{"compound": "CsRbCaClI3", "space_group": "Imm2, #44", "method": "PBEsol", "atomic volume [Å^3/atom]": 43.3}
{"compound": "Sr5Mg", "space_group": "P4/mmm", "method": "PBEsol", "elastic stiffness constant C33 [GPa]": 15.54, "elastic stiffness constant C44 [GPa]": 12.37, "orientationally averaged unscreened plasma frequency [eV]": 2.152, "unscreened plasma energy in the basal plane [eV]": 2.349, "direction-averaged resistivity scaling figure of merit (ρ0λ) [10⁻¹⁶ Ω m²]": 31.67, "bulk resistivity × MFP, basal plane [10⁻¹⁶ Ω m²]": 28.06}
{"compound": "PtMn", "space_group": "P4/mmm, #123", "system": "+1.6% strain along the [001] axis, no transverse cell relaxation", "method": "PBEsol+DMFT", "calculated E_gap [eV]": 0.00, "measured": "unstrained PtMn (P4/mmm): band gap = 0 eV (metallic, no gap)"}
{"compound": "Pd4SnBi", "space_group": "F-43m", "system": "on the lattice of Ag4SnBi", "method": "HSE06", "calculated E_gap [eV]": 0.00}